Computed values

We ran r2SCAN on RbNa2TaSe4 [I-42m, tetragonal] (under 2 GPa) and found that its static relative permittivity is 7.9.
When Pr2AlNiO6 [R-3, rhombohedral] is calculated with PBEsol, the net spin moment is 0.50 μB/atom.
We ran r2SCAN+SOC on manganese aluminum (MnAl) [Pm-3m, cubic] ((110) plane strained biaxially by +1.6%, remaining dimensions unchanged) and found that its net spin moment is 1.68 μB/atom.
When In5As2Sb3 [R3m] is calculated with MACE-MPA-0 (machine-learned potential), the bulk elastic modulus is 44 GPa.
We ran r2SCAN on SrZn2Al2 [I4/mmm] (on the lattice of LaZn2Al2) and found that its N(E) within ~0.2 eV of EF is 0.330 states/eV per atom, its unscreened plasma energy averaged over polarisation directions is 6.098 eV, its ωp (basal plane) is 6.239 eV, its unscreened plasma frequency along c is 5.806 eV, its direction-averaged ρλ is 12.85 10⁻¹⁶ Ω m² and its resistivity–mean free path product in the basal plane is 12.21 10⁻¹⁶ Ω m².
When HgGa7 [Fm-3m] is calculated with HSE06 (remark: doubtful: the k-mesh, or the interpolation on it, may be too coarse), the N(E) within ~0.2 eV of EF is 0.276 states/eV per atom.
When In2Al2N3P [Cm, monoclinic] is calculated with PET-MAD-S 1.6 (machine-learned potential), the mean atomic volume is 15.0 Å3/atom.
We ran OFR2 on germanium carbide (GeC) [R-3m, rhombohedral] (biaxially strained by -1.5% in the (10-10) plane) and found that its computed Eg (direct) is 1.593 eV.
When MgTaCo2 [P4/mmm, tetragonal] is calculated with r2SCAN, the computed band gap is 0.00 eV.
When CuBSSe [Cc, monoclinic] is calculated with PBEsol+U, the bulk elastic modulus is 107 GPa.
We ran PBEsol on Zr3Au [Pm-3n, cubic] (at the lattice parameters of Ti3Au) and found that its bulk resistivity at room temperature is 25.6 μΩ·cm.
When In3Al2P3As2 [R3m, rhombohedral] is calculated with PBE0, the mean atomic volume is 24.5 Å3/atom.
When Ti6NbMoGe4 [C2/m, monoclinic] is calculated with r2SCAN+SOC, the N(E) within ~0.4 eV of EF is 0.691 states/eV per atom.
We ran PBEsol on Ag2CuSn [P4/mmm] and found that its formation energy is 0.03 eV per atom.
When Cs2SrRuO6 [Fm-3m] is calculated with HSE06, the computed Eg (direct) is 1.490 eV.
We ran LDA on K2MgGeSe4 [I-42m] (+2.4% biaxial strain in the (110) plane) and found that its mean atomic volume is 25.8 Å3/atom.
When Ba2MgSe2I2 [I4/mmm, tetragonal] is calculated with PBEsol+D3(BJ), the computed band gap is 1.72 eV.
When InAl4SbAs4 [R3m, rhombohedral] is calculated with r2SCAN (remark: without LO-TO splitting), the highest phonon wavenumber at q = 0 (without LO–TO splitting) is 380 cm^-1.
We ran r2SCAN on CsYHgF6 [P312, trigonal] ([0001] axis strained by +2%, remaining dimensions unchanged) (remark: without LO-TO splitting) and found that its highest phonon wavenumber at q = 0 (without LO–TO splitting) is 443 cm^-1.
We ran HSE06 on MnFeAl2 [Fm-3m, cubic] and found that its formation energy is -0.10 eV per atom.
We ran r2SCAN on In6PSb5 [C222, orthorhombic] (under +4.5% shear between [100] and [010]) (remark: without LO-TO splitting) and found that its highest phonon wavenumber at q = 0 (without LO–TO splitting) is 289 cm^-1.
When lithium hexafluorotitanate (Li2TiF6) [P-31m, trigonal] is calculated with TM, the formation energy is -3.33 eV per atom.
In experiments on Sr2CrNbO6 (Fm-3m), the band gap is 2.36 eV (diffuse reflectance). We ran BEEF-vdW on Sr2CrNbO6 [C2/m] (remark: not the ground state) and found that its computed band gap is 0.92 eV.
When CaSnF6 [P312, trigonal] is calculated with r2SCAN+D3(BJ), the lowest ω_opt(Γ) (< 0 if imaginary) is 81.10 cm^-1, the average high-frequency dielectric constant is 2.054, the n∞ (orientational average) is 1.433 and the optical birefringence (extraordinary minus ordinary) is 0.020.
When LaAlOTe2 [Pca21, orthorhombic] is calculated with MACE-MPA-0 (machine-learned potential), the θD from elastic constants is 203.0 K.
When ReAlSn [I4mm, tetragonal] is calculated with SOGGA (remark: doubtful: the gap is so narrow that the bands may be inverted), the directionally averaged hole effective mass (harmonic mean) is 0.626 m₀.
When Be2Zn5S4Se3 [R3m, rhombohedral] is calculated with PBEsol, the n∞ (orientational average) is 2.514.
When MgZn4HgO6 [C2, monoclinic] is calculated with PBEsol+D3(BJ), the mean atomic volume is 10.3 Å3/atom.
We ran HSE06 on BaNiGa2 [R-3m, rhombohedral] (at the lattice parameters of BaIrGa2) and found that its computed band gap is 0.00 eV.
We ran LDA on Zn2HgSe2Te [Cm, monoclinic] (under +1.5% shear between [100] and [010]) and found that its elastic strain energy is 0.353 meV per atom and its shear stress τ is 0.320 GPa.
When CaSr3S4 [P4/mmm, tetragonal] (biaxially strained by -1.5% in the (100) plane) is calculated with r2SCAN, the elastic strain energy is 4.269 meV per atom and the mean in-plane stress σ∥ (positive = tensile) is -1.763 GPa.
When BaCa3O4 [P63/mmc] is calculated with PBEsol, the formation energy is -2.73 eV per atom.